* RuCoAl2 (Fm-3m), Cu substituting for Ru, 1 in 8: revPBE (remark: doubtful: it includes the strain energy of another functional's geometry) substitution energy E_sub 0.6 eV
* trigonal ordered Ga0.5Al0.5N (P3m1, #156), neutral Al monovacancy, 36 atoms per supercell, pure elements as reference: PBE+D3(BJ) (remark: doubtful: it includes the strain energy of another functional's geometry) formation energy 9.4 eV
* gray elemental selenium, neutral Li interstitial, 27 atoms per supercell, pure elements as reference: MACE-MPA-0 (machine-learned potential) formation energy -1.4 eV
* rhombohedral AlTaCSi (11-20) surface (R3m, #160), d_slab = 9.2 Å: DFT-r2SCAN work function φ 4.1 eV
* fluorite-type lutetium dihydride (110) surface (Fm-3m, #225), d_slab = 7.1 Å: revPBE+D3(BJ) (remark: doubtful: it includes the strain energy of another functional's geometry) surface energy γ 1.7 J/m²
* chromium(III) oxide chloride, Ni-on-Cr substitution in a sheet, 1 of 8 replaced: DFT-PBEsol (remark: doubtful) work function φ 5.9 eV
* orthorhombic ordered NbAs0.5P0.5 (Imm2, #44): DFT-PBEsol E_form -0.9 eV/atom
* zinc-blende copper monoiodide: PET-OMAD-S (machine-learned potential) volume 26 A^3/atom; vs experiment: volume 27.74 Å³/atom (diffraction)
* Ta2NbC3 (P-3m1), (10-10) surface, 5.4 Å film: DFT-PBEsol D(E) averaged from about 0.2 eV below to about 0.2 eV above E_F 0.367 states/eV per atom
* face-centered cubic aluminium: DFT-PBE unit-cell parameter a 4.034 Å, crystal density 2.730 g/cm^3, avg. NN distance r_NN 2.853 Å, shortest interatomic contact 2.853 Å; vs experiment: a = 4.05 Å (face-centered cubic), density 2707 kg/m³ (293 K)
* monoclinic HfGeSn4N8 (Pm, #6): DFT-PBEsol mean Ge–neighbor distance (4 nearest neighbors) 1.917 Å, mean Hf–neighbor distance (4 nearest neighbors) 2.026 Å
* hexagonal In2GaAlO6 (P-6m2, #187), neutral O monovacancy (next to 3 Al), 30 atoms per supercell: HSE06@PBE calculated largest gap near E_F 1.879 eV, calculated HOMO-LUMO gap 0.636 eV
* rock-salt MgS (Fm-3m), neutral Mg vacancy, 54-atom cell: DFT-r2SCAN average outward relaxation of the first-neighbor shell around the defect 0.070 Å, maximum host-atom displacement 0.070 Å
* rhombohedral Y2PdNiBi2 (R3m, #160), Cu-on-Ni substitution, 1 of 4 replaced: DFT-PBEsol substitution energy E_sub 0.8 eV
* monoclinic In3AuSn (Cm, #8): MACE-MPA-0 (machine-learned potential) volume 25 A^3/atom
* CdI2-type zirconium(IV) telluride, Cl-on-Te substitution, 1 of 18 replaced: PBE+D3(BJ) D(E) averaged from about 0.4 eV below to about 0.4 eV above E_F 0.364 states/eV per atom
* orthorhombic Ti2ZnSi (Pmmm, #47): optB88-vdW D(E) averaged from about 0.2 eV below to about 0.2 eV above E_F 0.797 states/eV per atom, avg. Fermi velocity v_F 2.902 10⁵ m/s
* monoclinic SnGeS2Se2 (Pm, #6), sheet, 2 layers thick: PBE+D3(BJ) avg. NN distance r_NN 2.525 Å, thickness between the outermost atoms 8.900 Å, mean spacing of neighbouring layers 5.868 Å
* B2 PtAl (Pm-3m, #221), neutral Al antisite on the Pt site, Pt-rich environment, 32 atoms per supercell: PET-OMAD-S (machine-learned potential) formation energy 3.6 eV
* HfNiGe (I-4m2), under +2% of biaxial strain in the (001) plane (on the ordered crystal's own axes): DFT-PBE calculated largest gap near E_F 0.411 eV, calculated HOMO-LUMO gap 0.411 eV
* LiCoAs (P4/nmm), (001) surface, 18.2 Å film: DFT-PBEsol work function φ 3.0 eV
* orthorhombic Hf2Ta3C5 (Immm, #71): DFT-r2SCAN calculated band gap E_g 0.0 eV
* hexagonal Sc2In (P6_3/mmc, #194): PET-MAD-S 1.6 (machine-learned potential) E_form -0.5 eV/atom
* Ta2HfSi6 (C222), (001) surface, 13.3 Å film: DFT-PBE work function φ 4.3 eV